Computed values

According to DFT-r2SCAN, PdAu (No. 166) has a volume of 16.2 Å³/atom.

At the DFT-HSE06 level, CaHo2Te2Se2 (No. 10) (remark: 4f levels left out) shows a computed band gap of 1.65 eV.

According to DFT (LDA), BiTe (P-3m1) has a formation energy of -0.18 eV/atom. In experiments on it, the formation enthalpy is -34 kJ/mol (298 K, EMF of concentration cells).

According to DFT-r2SCAN, Ta3Te4 (No. 176) has a volume of 26.2 Å³/atom.

At the DFT-r2SCAN level, Cr47GeC48 (No. 189) (NM calculation) shows a density of 6.50 g/cm³, a cohesive energy of 5.42 eV/atom and a states at Fermi level of 0.383 per eV per atom.

At the r²SCAN+U+rVV10 level, mcbirneyite (copper(II) orthovanadate) shows an elongation of the equilibrium shape of 1.04, a flatness of the equilibrium shape of 1.14, a share of the equilibrium shape on its main form of face of 20 %, a mean surface energy of the equilibrium shape of 0.80 J/m², a formation energy of a 5 nm particle of -1.541 eV per atom and a sphericity of the equilibrium shape of 0.91.

At the r²SCAN+rVV10 level, interstitial sodium (Na_i) in ordered ZnTe0.8Se0.2 (No. 156) shows a volume that one added Na atom takes up of 22.7 Å³ and a change of the cell's net moment with one Na atom added of 0.00 μB.

According to r²SCAN+rVV10, LaBiO3 (No. 161) has a bulk modulus of 63 GPa.